* θ-aluminum oxide [C2/m], N on the O site (site 2 of 3), sublattice concentration 1/18: PBEsol (remark: doubtful) largest spin moment on one atom 0.528 μB
* copper chromium disulfide [R3m], with +3% equibiaxial strain applied parallel to (0001): WC largest spin moment on one atom 2.693 μB; vs experiment: unstrained CuCrS2 (R3m): ordered moment 2.37 μB (for Cr, by neutron diffraction)
* rubidium auride [Pm-3m], Zn on the Au site, sublattice concentration 1/16: HSE03 largest spin moment on one atom 0.016 μB
* Eu3Zn6As4P2 [C2/m]: r2SCAN largest spin moment on one atom 6.786 μB
* AlBN2 [Cm], neutral missing B atom (site 1 of 3), simulation box of 36 atoms: PBE+D3(BJ) largest spin moment on one atom 0.456 μB
* Sr4ZrTiMn2O12 [I4/mmm]: PBEsol (remark: not the ground state) largest spin moment on one atom 2.541 μB
* ordered Ga0.75Al0.25N [P-43m], Pb on the Al site, sublattice concentration 1/4: r2SCAN largest spin moment on one atom 0.148 μB
* FeBiO2S [P4mm]: PBE largest spin moment on one atom 3.384 μB
* diamond (carbon), neutral interstitial H atom, simulation box of 54 atoms: PBE largest spin moment on one atom 0.416 μB
* ordered MnGa0.5Al0.5 [Pmmm], (110) surface plane, 13.0 Å slab: PBE largest spin moment on one atom 2.957 μB
* NiFeO2 [P4/mmm]: PBE largest spin moment on one atom 3.751 μB, energy of mixing from FeO and NiO in the Fm-3m structure 2.721 meV/atom
* nickel(II) bromide [R-3m]: r²SCAN+rVV10 largest spin moment on one atom 1.501 μB; vs experiment: ordered moment 2 μB (for Ni)
* cubic GaMo4S8, (001) surface plane, 14.5 Å slab: HSE03 largest spin moment on one atom 0.190 μB
* manganese metagermanate ilmenite: PBEsol largest spin moment on one atom 4.377 μB; vs experiment: ordered moment 4.6 μB (for Mn, 4.2 K, time-of-flight neutron powder diffraction)
* manganese(II) tungstate [P2/c], (001) surface plane, 7.5 Å slab: r2SCAN largest spin moment on one atom 4.483 μB
* CdGeFe4O8 [F-43m]: PBE largest spin moment on one atom 3.611 μB
* strontium nitride iodide [R-3m], C on the N site, sublattice concentration 1/7: PBEsol largest spin moment on one atom 0.314 μB
* samarium oxychloride [P4/nmm]: HSE06 largest spin moment on one atom 4.887 μB
* IrMgSr3O6 [R-3c]: r2SCAN largest spin moment on one atom 0.441 μB
* ordered AlP0.75As0.25 [Pm], neutral missing As atom (site 1 of 2), simulation box of 32 atoms: PBEsol largest spin moment on one atom 0.064 μB
* EuO [Fm-3m], (110) surface, 5.3 Å film: r2SCAN largest spin moment on one atom 6.701 μB
* cubic potassium hexachlororhenate(IV): RPBE (remark: not the ground state) largest spin moment on one atom 2.220 μB; vs experiment: ordered moment 2.6 μB (for Re, 4.2 K)
* NiMgF4 [Cmmm], (100) surface plane, 9.9 Å slab: PBEsol largest spin moment on one atom 1.727 μB
* cesium nickel trichloride [P63/mmc], (11-20) surface plane, 7.1 Å slab: vdW-DF2 largest spin moment on one atom 1.428 μB